Calculated properties

r2SCAN+rVV10 run on Th5As6Br2 in #5 finished: magnetization M = 0.00 μB per atom
r2SCAN+U run on BaDyFe4O7 in C2 (remark: 4f moments left out) finished: magnetization M = 0.00 μB per atom
PBE run on Ta2Os in #12 finished: magnetization M = 0.00 μB per atom
HSE06 run on tetragonal calcium titanium oxide in #140 finished: magnetization M = 0.00 μB per atom
r2SCAN run on Li3Er3Sb4 in #220 (remark: 4f moments left out) finished: magnetization M = 0.00 μB per atom
r2SCAN run on Li2MgAl2Te5 in C2221 finished: magnetization M = 0.00 μB per atom
r2SCAN run on PbNbS3 in #7 finished: magnetization M = 0.00 μB per atom
r2SCAN+D4 run on monoclinic nitrogen dioxide finished: magnetization M = 0.00 μB per atom
r2SCAN+rVV10 run on thallium(I) perrhenate (TlReO4) in #2 finished: magnetization M = 0.00 μB per atom
PBE run on LiSrAlP2 in P21/c finished: magnetization M = 0.00 μB per atom
r2SCAN run on TiCrSi in #129 finished: magnetization M = 0.00 μB per atom
r2SCAN+U run on Ca3CoRhO6 in C2/c (remark: the magnetic order is undecided) finished: magnetization M = 0.00 μB per atom [observed: Ca3CoRhO6 (R-3c): saturation moment per atom 0.3636 μB (in a saturating field, field-induced saturation magnetisation)]